DFT results

Within HSE03, Cu2InAlO4 (space group P2/m, monoclinic) is found to have a computed E_gap of 2.3 eV.

Within DFT-HSE06, GeSiP2 (space group P3m1, trigonal) is found to have a computed E_gap of 1.5 eV.

SrZrPt4 (space group F-43m, cubic) (+1.5% isotropic strain within the (110) plane) was studied in DFT-r2SCAN, where its computed E_gap equals 0.0 eV.

Within SCAN, TaTi3Ge4Si4 (space group C2, monoclinic) is found to have a computed E_gap of 0.0 eV.

Within DFT-PBEsol, Ruddlesden–Popper potassium tetrafluoronickelate(II) (-1.2% isotropic strain within the (001) plane) is found to have a computed E_gap of 0.4 eV.

layered perovskite Li2SrTa2O7 (space group I4/mmm, tetragonal) was studied in DFT-PBEsol, where its computed E_gap equals 2.1 eV. As measured, it has a band gap of 3.9 eV (powder, diffuse reflectance).

SnGeSi3 (space group R3m) was studied in DFT (LDA), where its computed E_gap equals 0.0 eV.

Within DFT-PBEsol, PbCdSe2 (space group R3m) (at 1 GPa) is found to have a computed E_gap of 0.9 eV.